Calculated properties

Compound & Symmetry & System & measured & Theory & Volume per atom [Å³ per atom] \\
\hline
MgTe & F-43m & at 4.5 gigapascals & MgTe (P63mc) at ambient pressure: volume = 32.42 Å³/atom (diffraction) & SevenNet-0 (machine-learned potential) & 31 \\
AgInSe2 & R3m & ordering with Pm symmetry, 50% of pairs unlike & AgInSe2 (I-42d): volume = 27.00 Å³/atom (diffraction) & MACE-MPA-0 (machine-learned potential) & 29 \\
MgCdHg2Te4 & I-4m2 & - & - & r²SCAN & 28 \\
Ga2AsSb & P3m1 & - & - & HISS & 25 \\
Al4SnGeTe2 & I-4 & +2.4% uniaxial deformation along [110] & - & HSE06 & 29 \\
Ba4Mg3Cu & P4/mmm & - & - & rMS-RPBEl & 40 \\
Sn3Pb3S2Te4 & Pm & - & - & GGA-PBEsol & 30 \\
CH3F2NOS & P-1 & - & - & PET-OMAD-S+D3(BJ) (machine-learned potential) & 11 \\